FeCo2NiSe6 (R3), Cd substituting for Co (site 1 of 2), 1 in 6
functional: DFT-PBEsol
a: 6.143 angstrom
cell parameter along the c axis: 15.40 angstrom
⟨dNN⟩ (dopant site, 6-fold coordination): 2.722 angstrom
change in cell volume per atom: 4.375 %

NbPdSi (Pnma), (110)-oriented surface, 8.1 Å film
functional: DFT-r2SCAN
surface energy: 2.34 J/m²

LiScI₄ (C2/m), isolated sheet, 2 layers
functional: DFT (LDA)
E_vac − E_VBM: 6.31 eV

Y₈Ti, slab model of the (100) surface, about 10 Å thick ({110} on the underlying cubic axes), with Sc for the outermost Y
functional: DFT-HSE06
theoretical band gap Eg: 0.00 eV

Rb₄IrO₄ (I4/m), (100)-oriented surface, 16.3 Å film
functional: r2SCAN+D3(BJ)-ATM
remark: not the ground state
magnetic moment: 0.33 μ_B/atom

Ca₄N₂BrI (R3̄m)
functional: PET-MAD-S 1.6 (machine-learned potential)
bulk modulus: 55 GPa

L12 TiPt3 (Pm-3m)
functional: HSE12s
DOS near EF (about ±0.4 eV): 0.379 states/eV per atom

Ti₉Al₃C₂N (P3̄m1)
functional: DFT-PBEsol
DOS near EF (about ±0.4 eV): 0.778 states/eV per atom
formation energy referenced to the Pm3̄m phases of Ti₃AlN and Ti₃AlC: -1.161 meV per atom

Sc₂S₂Se (Immm), titanium dopant on a scandium site, 1 in 18
functional: DFT-HSE06
energy of substitution: 1.63 eV

Hf5MnFe4 (P4/mmm), (110) surface, 4.4 Å film
functional: PBEsol+DMFT
largest lasting magnetic moment of any d shell in the paramagnetic regime: 2.296 μB
max. instantaneous d moment: 2.851 μB

CuAlSSe (Cc), phosphorus dopant on a sulfur site, 1 in 10
functional: r2SCAN+D3(BJ)-ATM
energy of substitution: 1.95 eV

tavorite LiCoSO₄F, bismuth dopant on a cobalt site (site 1 of 2), 1 in 4
functional: DFT (LDA)
remark: doubtful: it includes the strain energy of another functional's geometry
energy of substitution: -0.33 eV

LaNi₂Al₅ (Immm), (010)-oriented surface, 10.5 Å film
functional: SG4
remark: doubtful: it includes the strain energy of another functional's geometry
surface energy: 1.79 J/m²

La4Ru4AlGa (C2)
functional: DFT-PBEsol
heat of formation: -0.37 eV atom⁻¹

Sc₅SbAs₃S (Imm2)
functional: DFT-r2SCAN
heat of formation: -1.60 eV atom⁻¹

CdHgZn₂Te₃Se (Pm)
functional: DFT-PBEsol
heat of formation: -0.35 eV atom⁻¹

LuScO₃ (P6₃/mmc), (112̄0)-oriented surface, 7.0 Å film
functional: DFT-r2SCAN
CBM depth below vacuum: 1.63 eV

HfTaNbC₃ (P3m1), neutral oxygen at an interstitial site, 48-atom cell, from the pure elements
functional: optPBE-vdW
remark: doubtful: it includes the strain energy of another functional's geometry
formation enthalpy: 0.60 eV

6R-TaS₂ (R3m)
functional: DFT (LDA)
DOS near EF (about ±0.4 eV): 0.495 states/eV per atom

Rh₃Co₇ (P6̄m2), ruthenium dopant on a cobalt site (site 2 of 4), 4.76% Ru
functional: DFT-r2SCAN
a: 2.595 angstrom
cell parameter along the c axis: 20.56 angstrom
⟨dNN⟩ (dopant site, 12-fold coordination): 2.565 angstrom
change in cell volume per atom: 0.957 %

Ag₈Sn (I4/mmm), (001)-oriented surface, 4.1 Å film
functional: DFT (LDA)
theoretical band gap Eg: 0.00 eV

AuPO₄ (C2/c), selenium dopant on an oxygen site (site 2 of 2), 12.5% Se
functional: mBEEF
theoretical maximum bandgap in the neighbourhood of the Fermi energy: 2.098 eV
theoretical energy gap between occupied and unoccupied states: 1.553 eV

La₂PdAl₆ (P3̄m1), (101̄0)-oriented surface, 21.0 Å film
functional: HISS
work function φ: 3.06 eV

orthorhombic AgInSe₂, (010)-oriented surface, 17.1 Å film
functional: DFT-PBEsol
theoretical band gap Eg: 0.60 eV
observed: bulk AgInSe2 (I-42d): band gap = 1.2 eV (powder, optical band gap)